{"formula": "AuScSi", "sg": "P6̄m2", "case": "(0001) biaxial strain, ε_∥ = -1.5%, ε_⊥ = 0", "xc": "WC", "remark": "doubtful: the average over energy may be far from the value at the Fermi level itself, and can even change the other way", "density of states within about 0.2 eV of the Fermi level [states/eV per atom]": 0.365}
{"formula": "Cd₂MgSe₃", "sg": "P2₁", "xc": "vdW-DF", "hole mass (harmonic mean over directions) [m_e]": 0.372}
{"formula": "MoWN₂", "sg": "C2/m", "case": "+1.6% [010] uniaxial strain", "xc": "PBEsol", "longest distance from W to its first shell of neighbours [Å]": 2.181, "mean transverse strain [%]": -0.388}
{"formula": "Ta₂CSi", "sg": "Pmmn", "xc": "LDA", "remark": "doubtful: it includes the strain energy of another functional's geometry", "energy of formation [eV per atom]": -0.35}
{"formula": "Ti₃HfSi₄", "sg": "Pmmm", "case": "+1% (001) biaxial strain", "xc": "PBE", "longest distance from Hf to its first shell of neighbours [Å]": 2.919, "strain normal to the (001) plane [%]": -0.867}
{"formula": "NiCa₂Li₃", "sg": "P6₃/mmc", "xc": "PBE", "largest spin moment on one atom [μB]": 0.000}
{"formula": "cubic perovskite TiMgO₃", "xc": "PBEsol", "remark": "doubtful", "hole mass (harmonic mean over directions) [m_e]": 1.388}
{"formula": "T′-CuLa₂O₄", "case": "+1% [100] uniaxial strain", "xc": "PBEsol", "volume [Å³ per atom]": 14.0, "measured": "unstrained CuLa2O4 (Cmce): volume 13.63 Å³/atom (diffraction)"}
{"formula": "Ir₂CuS₄", "sg": "Fd3̄m", "case": "lattice parameters set to CuCo₂S₄ values", "xc": "r2SCAN", "computed band gap [eV]": 0.00, "measured": "unstrained Ir2CuS4 (triclinic charge-ordered low-temperature phase, P-1): band gap 0.15 eV (single crystal, infrared reflectance)"}
{"formula": "NbFeS₄", "sg": "P6̄m2", "case": "+1.5% (0001) biaxial strain", "xc": "rev-vdW-DF2", "strain normal to the (0001) plane [%]": -0.720}
{"formula": "VTiTa₂C₄", "sg": "Pmmm", "case": "+1.6% (010) biaxial strain", "xc": "PBEsol", "computed band gap [eV]": 0.00}
{"formula": "scheelite-type TcKO₄", "case": "P = 12 GPa", "xc": "r2SCAN", "remark": "without LO-TO splitting", "top optical phonon [cm⁻¹]": 985}
{"formula": "VErO₄", "sg": "I4̄m2", "case": "lattice parameters set to ErNbO₄ values", "xc": "PBE", "computed band gap [eV]": 0.00}
{"formula": "IrTiO₄", "sg": "Cmmm", "case": "+0.5% [001] uniaxial strain", "xc": "PBEsol", "density of states within about 0.2 eV of the Fermi level [states/eV per atom]": 0.372, "energy relative to the unstrained cell [meV/atom]": 0.339}
{"formula": "Bi₂AgCoY₂", "sg": "R3m", "case": "+2% (0001) biaxial strain", "xc": "PBEsol", "lattice constant a [Å]": 4.737, "lattice constant c [Å]": 22.35, "density [g/cm³]": 8.747, "mean distance to the nearest neighbour [Å]": 2.747, "shortest distance from Ag to its first shell of neighbours [Å]": 2.931, "longest distance from Ag to its first shell of neighbours [Å]": 2.963}
{"formula": "InBN₂", "sg": "Cm", "case": "+3% [010] uniaxial strain", "xc": "TPSS", "computed smallest direct gap [eV]": 0.403}
{"formula": "Ir₃Ti₃GeSi₂", "sg": "P6̄2m", "xc": "PBE", "volume [Å³ per atom]": 15.0}
{"formula": "WTiGe", "sg": "P6̄2m", "case": "-0.5% (112̄0) biaxial strain", "xc": "r2SCAN", "strain normal to the (11-20) plane [%]": 0.525}
{"formula": "moncheite (PtTe₂)", "xc": "LDA", "elastic constant C13 [GPa]": 50.90, "elastic constant C33 [GPa]": 74.66, "elastic constant C44 [GPa]": 41.39, "Poisson's ratio (Hill average)": 0.285, "longitudinal speed of sound in a polycrystal [km/s]": 3.450, "transverse speed of sound in a polycrystal [km/s]": 1.892}
{"formula": "MnFeO₃", "sg": "R3̄", "xc": "PBE", "density [g/cm³]": 5.277, "mean distance to the nearest neighbour [Å]": 1.932, "lattice constant a [Å]": 4.980, "lattice constant c [Å]": 13.96, "mean distance from the Mn site to its 6 nearest neighbours [Å]": 1.955, "measured": "MnFeO3 (bixbyite, Ia-3): density 5.032 g/cm³ (X-ray)"}
{"formula": "ZrO₂", "sg": "P4₂/nmc", "case": "+0.5% [110] uniaxial strain", "xc": "PBE", "volume [Å³ per atom]": 11.6, "measured": "unstrained ZrO2 (P42/nmc): volume 11.16 Å³/atom (diffraction)"}
{"formula": "Re2S3Se", "sg": "P3m1", "xc": "SCAN", "net moment [μB per atom]": 0.00}
{"formula": "LiZnNbO4", "sg": "P4122", "case": "-0.8% uniaxial strain along [001]", "xc": "PBEsol", "lattice constant a [Å]": 6.082, "lattice constant c [Å]": 8.281, "density [g/cm³]": 4.971, "mean distance to the nearest neighbour [Å]": 1.931, "shortest distance from Nb to its first shell of neighbours [Å]": 1.871, "longest distance from Nb to its first shell of neighbours [Å]": 2.156, "measured": "unstrained LiZnNbO4 (tetragonally distorted spinel, P4122): a = 6.098 Å"}
{"formula": "MoHfO₅", "sg": "C2/m", "case": "-0.8% [100] uniaxial strain", "xc": "PBE", "computed band gap [eV]": 1.79}